First-principles data

Within r2SCAN, Na3Y3Se5S [Cm] is found to have a static permittivity of 12.8.

Within HSE06@PBE, a sheet of 2H-WTe2 [P63/mmc] (4 layers) (remark: doubtful: the step to a band edge, which was taken from another method's bands, may not hold here) is found to have a theoretical band gap of 1.31 eV. As measured, WTe2 (6-layer polytype, Pmn21) has a band gap of 0.03 eV (film, doped, 2 layers, 10 K, ARPES).